First-principles data

GaGe5TmV6 in No. 187; PBE; lattice constant a 5.223 Å; lattice constant c 8.581 Å
L12 AlPt3, fixed Pt3In cell; CHGNet 0.3.0 (machine-learned potential); bulk modulus 137 GPa
ordered Sn0.5Si0.5O2 in No. 109; PBE; mean electron mass 0.27 electron masses
CoLi2S4Sn in No. 42; SCAN (remark: doubtful: it includes the strain energy of another functional's geometry); energy of formation -0.9 eV per atom
La2RuCuSb4 in P-4m2, -0.5% biaxial strain in the (100) plane; MACE-MPA-0 (machine-learned potential); energy relative to the unstrained cell 0.359 meV/atom; mean in-plane stress, positive in tension -0.455 GPa
NiS6SnY2 in No. 187; PBE; density 3.884 g/cm³; mean distance to the nearest neighbour 2.463 Å; lattice constant a 4.340 Å; lattice constant c 14.35 Å; mean distance from the Ni site to its 5 nearest neighbours 2.371 Å
AgFeF3 in Pnma; PBE+U; net moment 0.0 μB per atom
La3LuO6 in P3m1; PBE; mean electron mass 1.71 electron masses
2H-silicon carbide in No. 186; PBEsol; energy relative to the R3m structure 4.26 meV/atom
Cd6S2SeTe3 in No. 157; SevenNet-0 (machine-learned potential); lowest optical phonon at the zone centre (negative if imaginary) 34.64 cm⁻¹
CdHgSeTe in No. 25, (010)-plane biaxial strain: -4.5%, cell clamped out of plane; LDA; energy relative to the unstrained cell 48.04 meV/atom; mean in-plane stress, positive in tension -6.128 GPa
GaCN2 in P63/mmc; PET-OMAD-S (machine-learned potential) (remark: without LO-TO splitting); top optical phonon 1938 cm⁻¹
Ge4PbSi4Sn3 in No. 8, -1% [010] uniaxial strain; r²SCAN; longest distance from Ge to its first shell of neighbours 2.662 Å; mean transverse strain 0.211 %
InAlO3 in Cm, -0.75% uniaxial strain along [001]; PW91; computed smallest direct gap 1.589 eV
Bi2GeTe4 in No. 160, (0001) biaxial strain, ε = +1.5%; rVV10; volume 35 Å³ per atom [expt.: unstrained Bi2GeTe4 (R-3m): volume 29.61 Å³/atom (diffraction)]
Pb2SeTe in P3m1; PBE; computed band gap 0.9 eV [expt.: PbSe0.5Te0.5 (alloy, Fm-3m): band gap 0.3 eV (300 K, optical gap)]